DFT results

HfZrSe4 (Pmmn)
functional: DFT (PBE)
formation energy: -1.05 eV/atom

titanium tantalum niobium nitride (TiTaNb2N4) (P4/mmm, no. 123), P = 1.5 GPa
functional: DFT (PBE)
electronic DOS in a window of about ±0.2 eV centered on the Fermi energy: 0.463 states/eV per atom

Ca3Zn6As3BiP2 (P31m), -0.8% uniaxial strain along [11-20]
functional: PET-OMAD-S+D3(BJ) (machine-learned potential)
strain energy: 0.419 meV atom⁻¹
longitudinal stress in uniaxial tension (+) or compression (−): -0.850 GPa

tin zirconium sulfide (SnZrS4), 2D slab
functional: revPBE
electron affinity χ: 6.10 eV

Hf-Pt-Ga compound Hf2PtGa (Pmmm, no. 47)
functional: r2SCAN meta-GGA
calculated E_gap: 0.00 eV

Ca3AsSb (Pm-3m), -1.2% uniaxial strain along [110]
functional: DFT (PBEsol)
strain energy: 0.764 meV atom⁻¹
longitudinal stress in uniaxial tension (+) or compression (−): -0.615 GPa

rhombohedral potassium niobate (R3m, no. 160), [11-20] axis strained uniaxially by -2.4%
functional: optB88-vdW
remark: without LO-TO splitting
highest-frequency Γ mode without LO–TO splitting: 593 cm-1
expt.: unstrained KNbO3 (R3m): highest zone-centre phonon 600 cm⁻¹ (A1(TO) frequency)

iron aluminum hydride (Fe3AlH) (Pm-3m, no. 221)
functional: DFT (PBEsol)
formation energy: -0.21 eV/atom

arsenic triiodide (R-3, no. 148), ε = +2% along [1-100], all other strain components zero
functional: rev-vdW-DF2
remark: doubtful
directionally averaged hole effective mass (harmonic mean): 0.864 m_0

GaAuSTe (Aem2, no. 39)
functional: DFT (PBEsol)
electronic DOS in a window of about ±0.4 eV centered on the Fermi energy: 0.130 states/eV per atom

calcite-type vanadium borate
functional: RPBE+U
calculated E_gap: 1.94 eV

cubic cesium lead bromide (Pm-3m, no. 221)
functional: r2SCAN meta-GGA
directionally averaged hole effective mass (harmonic mean): 0.178 m_0
expt.: CsPbBr3 (Pnma): hole mass 0.24 m_e (single crystal, angle-resolved photoelectron spectroscopy)

sodium manganese tantalum oxide (NaMnTaO5) (C2/c, no. 15)
functional: PBE+U
volume: 13.7 Å³/atom

CuAu-ordered GaInSb2
functional: PET-OMAD-S+D3(BJ) (machine-learned potential)
volume: 30.3 Å³/atom

Al4PN3 (P-43m, no. 215)
functional: PET-OMAD-S (machine-learned potential)
formation energy: -0.98 eV/atom

lead germanide (PbGe) (F-43m, no. 216), P = 4 GPa
functional: DFT (PBE)
N(EF): 0.120 states/eV per atom

W-Mo compound W3Mo (P2/m, no. 10)
functional: DFT (PBE)
lattice parameter a: 2.755 Å
lattice constant b: 4.492 Å
c-axis length: 5.278 Å
ρ: 16.71 g/cm³
mean nearest-neighbour (NN) spacing: 2.752 Å
interaxial angle β in the conventional cell: 100.0 degrees

GaIn4PAs4 (I4mm, no. 107), ε_biax = +0.75% in the (001) plane
functional: DFT (PBE)
electronic DOS in a window of about ±0.2 eV centered on the Fermi energy: 0.582 states/eV per atom
strain energy: 1.075 meV atom⁻¹
mean biaxial stress (tension positive): 1.031 GPa

HfGeSi2O8 (Cmm2, no. 35)
functional: DFT (PBEsol)
volume: 9.3 Å³/atom

yttrium tantalate (P-4m2, no. 115)
functional: HSE06@PBE
calculated direct band gap: 4.802 eV
expt.: YTaO4 (C2/c): optical gap 5.0 eV (single crystal, absorption edge from Tauc plots of polarized transmittance)

magnesium zinc oxide (MgZnO2) (P-4m2, no. 115)
functional: DFT-LDA
volume: 11.5 Å³/atom

HfZrNi6 (P-6m2), +3% uniaxial strain along [11-20]
functional: DFT (PBE)
remark: doubtful
average transverse strain: -0.904 %

zirconium tantalum titanium silicide (ZrTaTi2Si4) (Pmmm, no. 47)
functional: LDA (VWN)
electronic DOS in a window of about ±0.2 eV centered on the Fermi energy: 0.581 states/eV per atom

Ca2RbAsSe (I-4m2, no. 119)
functional: r2SCAN0
calculated direct band gap: 2.288 eV